First-principles data

Task: estimate the DFT-PBEsol result for HfNbGe2 (space group P4/mmm, tetragonal).
Answer: density of states within about 0.2 eV of the Fermi energy 0.600 states/eV per atom, mean carrier speed at the Fermi energy 4.031 10⁵ m/s, GH 54.43 GPa, polycrystalline Young's modulus (Hill) 144.4 GPa, elastic stiffness constant C11 209.6 GPa and elastic stiffness constant C12 165.3 GPa

Q: What does AM05 give for AlC2 (space group P6/mmm, hexagonal) (on the lattice of AlB2)?
A: The density of states within about 0.2 eV of the Fermi energy is 0.424 states/eV per atom, the mean carrier speed at the Fermi energy is 8.613 10⁵ m/s, the free-carrier plasma energy averaged over all directions is 11.92 eV, the Drude ħω_p (ab-plane component) is 13.24 eV, the intraband plasma frequency ωp (E ∥ c) is 8.715 eV and the ρ × λ (directional average) is 3.818 10⁻¹⁶ Ω m².

Task: estimate the DFT-PBEsol result for L10 TiGa (space group P4/mmm, tetragonal) (on the lattice of TiAl).
Answer: density of states within about 0.2 eV of the Fermi energy 0.735 states/eV per atom, mean carrier speed at the Fermi energy 4.104 10⁵ m/s and maximum local spin moment 0.000 Bohr magnetons

Task: estimate the LDA+SOC result for CaCu5-type YCu5 (space group P6/mmm, hexagonal).
Answer: density of states within about 0.2 eV of the Fermi energy 0.521 states/eV per atom

Q: What does PBE+SOC give for Ti2TaC3 (space group P-3m1)?
A: The density of states within about 0.2 eV of the Fermi energy is 0.258 states/eV per atom.

Task: estimate the DFT-PBEsol result for RhIrAgCu (space group P3m1, trigonal).
Answer: density of states within about 0.2 eV of the Fermi energy 0.913 states/eV per atom, mean carrier speed at the Fermi energy 3.855 10⁵ m/s, GH 82.06 GPa, polycrystalline Young's modulus (Hill) 218.4 GPa, elastic stiffness constant C11 387.4 GPa and elastic stiffness constant C12 165.6 GPa

Task: estimate the SCAN result for Ni2Ga3 (space group P-3m1).
Answer: density of states within about 0.2 eV of the Fermi energy 0.244 states/eV per atom

Q: What does DFT-r2SCAN give for fcc Ir (space group Fm-3m)?
A: The density of states within about 0.2 eV of the Fermi energy is 0.878 states/eV per atom, the mean carrier speed at the Fermi energy is 8.172 10⁵ m/s, the free-carrier plasma energy averaged over all directions is 10.82 eV and the ρ × λ (directional average) is 3.713 10⁻¹⁶ Ω m².
Experiment gives Ir (Fm-3m) a product of resistivity and mean free path of 3.8 10⁻¹⁶ Ω m² (film, 295 K, by Fuchs' model, Fuchs-Sondheimer fit of resistivity against thickness).